First-principles data

compound & space group & case & method & remark & result & measured \\
\hline
Mg$_2$CdZnO$_4$ & P3m1 & (11$\bar{2}$0) in-plane biaxial strain of +1.2% & PET-OMat-S (machine-learned potential) & - & energy relative to the unstrained structure 1.889 meV/atom; avg. in-plane stress (+ = tension) 1.925 GPa & - \\
B2 AuCd & Pm-3m & - & PET-OMAD-S (machine-learned potential) & - & average volume per atom 18 Å^3/atom & volume 18.30 Å³/atom (diffraction) \\
Li$_8$GeO$_6$ & P6$_3$cm & [1$\bar{1}$00] axis strained uniaxially by +4.5% & HSE & - & calculated lowest direct bandgap 5.596 eV & - \\
Zr2Ti4NbN7 & R-3m & at 6 GPa & GGA-PBE & - & (V − V$_0$)/V$_0$ -2.123 % & - \\
SnPbZrTiO$_6$ & Pmm2 & - & GGA-PBEsol & - & average volume per atom 14 Å^3/atom & - \\
LaInSb & I4$_1$md & under an applied pressure of 0.5 GPa & SevenNet-l3i5 (machine-learned potential) & - & average volume per atom 31 Å^3/atom & - \\
NiCuAl$_2$ & R3m & - & DFT-LDA & - & average volume per atom 13 Å^3/atom & - \\
wurtzite AlN & P63mc & -2.4% uniaxial strain along [11-20] & GGA-PBEsol & - & ε$_s$ 8 & unstrained AlN (P63mc): static permittivity 8.8 (298 K) \\
Y$_2$Sc$_2$GaN$_5$ & Cm & - & PET-OMat-S (machine-learned potential) & without LO-TO splitting & maximum zone-center phonon frequency (no LO-TO splitting) 571 cm-1 & - \\
BaSrTi2O6 & Pm & +1.6% biaxial strain in the (100) plane & MACE-MPA-0 (machine-learned potential) & - & average volume per atom 13 Å^3/atom & - \\
Fe & Fm$\bar{3}$m & - & TPSS & doubtful & bulk elastic modulus 315 GPa & Fe (bcc, Im-3m): bulk modulus 168 GPa \\
Ag3Al5 & P4/mmm & +3% biaxial strain in the (001) plane & EAM (force field) & - & energy relative to the unstrained structure 7.577 meV/atom; avg. in-plane stress (+ = tension) 2.118 GPa & - \\
LaAs$_2$AlO$_6$ & R3 & under an applied pressure of 7.5 GPa & GGA-PBEsol & - & average volume per atom 12 Å^3/atom & - \\
CdZnSeTe & P3m1 & (11$\bar{2}$0) in-plane biaxial strain of +0.75% & GGA-PBE & - & calculated lowest direct bandgap 0.580 eV & - \\
HfZrS$_4$ & - & freestanding sheet & GGA-PBEsol & - & calculated lowest direct bandgap 1.060 eV & - \\
Y$_3$Sc$_2$In$_3$N$_8$ & Pm & [010] axis strained uniaxially by -1.5% & GGA-PBE & doubtful & direction-averaged hole mass m$_h$ (harmonic mean) 1.603 m_e & - \\
Cd$_6$GaBi & R$\bar{3}$m & - & rev-vdW-DF2 & doubtful: it includes the strain energy of another functional's geometry & heat of formation 0.1 eV per atom & - \\
Hf2ZrTiO8 & P-42m & -0.5% biaxial strain in the (001) plane & DFT-LDA & doubtful & CBM effective mass 1.91 m_e & - \\
InGa2AlSb4 & R3m & +3% uniaxial strain along [0001] & HSE & - & calculated bandgap 0.4 eV & - \\
MoSSe & P-3m1 & -3% biaxial strain in the (0001) plane & PBE+D3(BJ) & - & average volume per atom 18 Å^3/atom & - \\
ZrTi$_3$Si$_4$ & Pm & (001) in-plane biaxial strain of -1% & DFT-LDA & - & average volume per atom 15 Å^3/atom & - \\
argutite (GeO$_2$) & - & shear strain of +2.25% between the [100] and [001] directions & GGA-PBE & without LO-TO splitting & maximum zone-center phonon frequency (no LO-TO splitting) 787 cm-1 & unstrained GeO2 (rutile-type, P42/mnm): highest zone-centre phonon 873 cm⁻¹ (300 K, micro-Raman spectroscopy) \\
NaLaZr$_2$O$_6$ & Fm$\bar{3}$m & - & r²SCAN & - & average volume per atom 14 Å^3/atom & - \\
GaAlAsSb & R3m & - & GGA-PBEsol & - & average volume per atom 26 Å^3/atom & - \\
MgZn$_5$O$_6$ & R3 & under an applied pressure of 6 GPa & GGA-PBE & - & lattice constant a 5.608 Å; lattice parameter c 15.59 Å; theoretical density 5.245 g/cm³; ⟨d$_{NN}$⟩ 1.965 Å; shortest center-to-vertex distance in the Zn coordination polyhedron 1.970 Å; first-shell Zn bond distance (max.) 1.990 Å & - \\
EuSrSeTe & R3m & - & GGA-PBE & doubtful & near-Fermi-level density of states (DOS, window half-width ≈ 0.2 eV) 0.456 states/eV per atom; spin polarization near E$_F$ 85.05 % & - \\
Hf$_6$BiSb & P$\bar{6}$m2 & - & GGA-PBE & - & calculated bandgap 0.0 eV & - \\
alpha-RhBi$_2$ & - & (001) in-plane biaxial strain of -1.5% & GGA-PBEsol & - & average volume per atom 24 Å^3/atom & unstrained RhBi2 (P21/c): volume 24.14 Å³/atom (diffraction) \\
ScTeCl & - & sheet, on the lattice of GaTeCl & GGA-PBE & - & electron affinity 5.2 eV & - \\
Ga4TeSe2S & P3m1 & -4.5% biaxial strain in the (0001) plane & PBE+D3(BJ) & - & strain component in the direction normal to (0001) 2.868 % & - \\
tetragonal BaTiO$_3$ & - & in the PbTiO$_3$ lattice & GGA-PBEsol & - & ⟨d$_{NN}$⟩ 2.058 Å; Ba-site bond length averaged over the 8 nearest neighbours 2.757 Å & - \\
Ge2SeTe & Pmn21 & - & HSE06@PBE & - & calculated bandgap 0.8 eV & - \\